RPA@r2SCAN gives TaCo2Al5 (I4/mmm) a ΔE_f of -0.4 eV/atom.

rev-vdW-DF2 predicts that monoclinic MoReS4 (P2_1/m, monoclinic) (at 2 GPa) has a density of states N(E) averaged over approximately E_F ± 0.4 eV of 0.300 states/eV per atom.

DFT-r2SCAN predicts that cubic B12Ti (Fm-3m, cubic) has a crystal density of 2.983 g/cm³, an average nearest-neighbor distance of 1.748 Å, a lattice parameter a of 7.340 Å and an average of the 24 shortest interatomic distances from the Ti site of 2.726 Å.

TM predicts that cubic copper(II) sulphide (F-43m, cubic) has an atomic volume of 17 A^3/atom. In experiments on CuS (P63/mmc), the volume is 16.82 Å³/atom (55 K, diffraction).

DFT-r2SCAN gives tetragonal Ge2Mn2U (I4/mmm, tetragonal) (remark: doubtful) a ΔE_f of -0.3 eV/atom.

DFT-HSE06 predicts that orthorhombic Fe4MnNi3 (Pmmm, orthorhombic) (remark: doubtful: it relaxed to a cell whose proportions differ from the given one's by over 8%) has an atomic volume of 12 A^3/atom.

HSE06@PBE predicts that orthorhombic CaO6PbSn2 (Pmm2, orthorhombic) has a calculated minimum direct band gap of 4.016 eV.

GAM gives YHfGe (P4/nmm) a ΔE_f of -0.5 eV/atom.

PET-OMat-S (machine-learned potential) gives hexagonal GaIn3Mg12Zn2 (P-6, hexagonal) (+3% biaxial strain in the (10-10) plane) an atomic volume of 22 A^3/atom.

HSE06+D3 predicts that SnH3Br (Cmc21) has a lowest zone-center optical phonon frequency (negative if imaginary) of 28.55 1/cm.

DFT (LDA) gives tetragonal In3Rh2Ru (I4/mmm, tetragonal) (+2.25% biaxial strain in the (001) plane) a density of states N(E) averaged over approximately E_F ± 0.4 eV of 0.394 states/eV per atom.

DFT-PBEsol predicts that tetragonal aluminium(II) oxide (P4_12_12, tetragonal) (on the lattice of GaO) has a direction-averaged hole mass m_h (harmonic mean) of 2.074 m_e, a Hill shear modulus of 40.33 GPa, an E_Hill of 103.8 GPa, an elastic constant C11 of 103.1 GPa and an elastic constant C12 of 66.33 GPa.

DFT-HSE06 gives tetragonal Ag4AuSc5 (P4/mmm, tetragonal) a calculated band gap of 0.0 eV.

DFT-PBEsol gives hexagonal BiIn2O6Sc (P-6m2, hexagonal) a calculated minimum direct band gap of 2.012 eV.

HSE12s predicts that cubic AuGeSb (F-43m, cubic) (+3% uniaxial strain along [110]) has a calculated band gap of 0.0 eV.

DFT (LDA) gives C10H4N2S2 (P-1) (-0.5% biaxial strain in the (010) plane) (remark: doubtful) a direction-averaged hole mass m_h (harmonic mean) of 2.130 m_e.